Simulation summary

Within Boltzmann equation in the hybrid HSE06, Cu$_{3}$In$_{2}$GaO$_{6}$ in C2/m (temperature: 300, grain: 50) is found to have a mean lattice thermal conductivity at 300 K by the Boltzmann equation in HSE06 of 22.38 W/(m K), a lattice thermal conductivity in its worst direction at 300 K by the Boltzmann equation in HSE06 of 15.84 W/(m K), a ratio of the best direction's lattice thermal conductivity to the worst's at 300 K by the Boltzmann equation in HSE06 of 2.24, a mean width of the phonons, as a share of their frequency, at 300 K by the Boltzmann equation in HSE06 of 1.33 %, a share of the lattice thermal conductivity that is tunnelling between modes at 300 K by the Boltzmann equation in HSE06 of 1.45 % and a mean lattice thermal conductivity in HSE06 at 300 K in grains of 50 nm of 6.8 W/(m K).
Within Boltzmann equation in the hybrid HSE06, NaReN2 in P63/mmc (temperature: 300) is found to have a mean lattice thermal conductivity at 300 K by the Boltzmann equation in HSE06 of 71.30 W/(m K), a lattice thermal conductivity in its worst direction at 300 K by the Boltzmann equation in HSE06 of 8.43 W/(m K), a ratio of the best direction's lattice thermal conductivity to the worst's at 300 K by the Boltzmann equation in HSE06 of 12.19, a mean width of the phonons, as a share of their frequency, at 300 K by the Boltzmann equation in HSE06 of 0.43 % and a share of the lattice thermal conductivity that is tunnelling between modes at 300 K by the Boltzmann equation in HSE06 of 0.07 %.
Experimentally, MgAgSb (I-4c2) has a thermal conductivity of 0.85 W/(m K) (300 K, less the electrons' part, fit to measured lattice thermal conductivity). Within Boltzmann equation in the hybrid HSE06, alpha-magnesium silver antimonide (temperature: 300) (remark: k-mesh untested) is found to have a mean lattice thermal conductivity at 300 K by the Boltzmann equation in HSE06 of 0.56 W/(m K), a lattice thermal conductivity in its worst direction at 300 K by the Boltzmann equation in HSE06 of 0.55 W/(m K) and a ratio of the best direction's lattice thermal conductivity to the worst's at 300 K by the Boltzmann equation in HSE06 of 1.06.
Within Boltzmann equation in the hybrid HSE06, Zn$_{2}$NiO$_{4}$ in P4$_{1}$22 (temperature: 300) is found to have a mean lattice thermal conductivity at 300 K by the Boltzmann equation in HSE06 of 14.71 W/(m K), a lattice thermal conductivity in its worst direction at 300 K by the Boltzmann equation in HSE06 of 14.06 W/(m K), a ratio of the best direction's lattice thermal conductivity to the worst's at 300 K by the Boltzmann equation in HSE06 of 1.14, a mean width of the phonons, as a share of their frequency, at 300 K by the Boltzmann equation in HSE06 of 1.39 % and a share of the lattice thermal conductivity that is tunnelling between modes at 300 K by the Boltzmann equation in HSE06 of 2.70 %.
Within Boltzmann equation in the hybrid HSE06, ScAl$_{3}$N$_{4}$ in P3m1 (temperature: 300, grain: 20) is found to have a mean lattice thermal conductivity at 300 K by the Boltzmann equation in HSE06 of 79.35 W/(m K), a lattice thermal conductivity in its worst direction at 300 K by the Boltzmann equation in HSE06 of 45.74 W/(m K), a ratio of the best direction's lattice thermal conductivity to the worst's at 300 K by the Boltzmann equation in HSE06 of 2.10, a mean width of the phonons, as a share of their frequency, at 300 K by the Boltzmann equation in HSE06 of 0.30 %, a share of the lattice thermal conductivity that is tunnelling between modes at 300 K by the Boltzmann equation in HSE06 of 0.00 % and a mean lattice thermal conductivity in HSE06 at 300 K in grains of 20 nm of 19.6 W/(m K).
Within Boltzmann equation in the hybrid HSE06, TlCu$_{3}$O$_{2}$ in C2/m (temperature: 300) (remark: relaxed again into space group I4/mmm) is found to have a mean lattice thermal conductivity at 300 K by the Boltzmann equation in HSE06 of 0.49 W/(m K), a lattice thermal conductivity in its worst direction at 300 K by the Boltzmann equation in HSE06 of 0.30 W/(m K), a ratio of the best direction's lattice thermal conductivity to the worst's at 300 K by the Boltzmann equation in HSE06 of 1.91, a mean width of the phonons, as a share of their frequency, in HSE06 at 300 K of 4.5 % and a share of the lattice thermal conductivity that is tunnelling between modes in HSE06 at 300 K of 34 %.
BaDyAgTe$_{3}$ in Cmcm (temperature: 300) was studied in Boltzmann equation in the hybrid HSE06, where its mean lattice thermal conductivity at 300 K by the Boltzmann equation in HSE06 equals 1.06 W/(m K), its lattice thermal conductivity in its worst direction at 300 K by the Boltzmann equation in HSE06 equals 0.72 W/(m K), its ratio of the best direction's lattice thermal conductivity to the worst's at 300 K by the Boltzmann equation in HSE06 equals 2.15, its mean width of the phonons, as a share of their frequency, at 300 K by the Boltzmann equation in HSE06 equals 2.59 % and its share of the lattice thermal conductivity that is tunnelling between modes at 300 K by the Boltzmann equation in HSE06 equals 9.97 %.
AgInSi2As4 in I-4 (temperature: 300, grain: 50) was studied in Boltzmann equation in the hybrid HSE06, where its mean lattice thermal conductivity at 300 K by the Boltzmann equation in HSE06 equals 7.58 W/(m K), its lattice thermal conductivity in its worst direction at 300 K by the Boltzmann equation in HSE06 equals 6.63 W/(m K), its ratio of the best direction's lattice thermal conductivity to the worst's at 300 K by the Boltzmann equation in HSE06 equals 1.22, its mean width of the phonons, as a share of their frequency, at 300 K by the Boltzmann equation in HSE06 equals 0.96 %, its share of the lattice thermal conductivity that is tunnelling between modes at 300 K by the Boltzmann equation in HSE06 equals 0.98 % and its mean lattice thermal conductivity in HSE06 at 300 K in grains of 50 nm equals 2.4 W/(m K).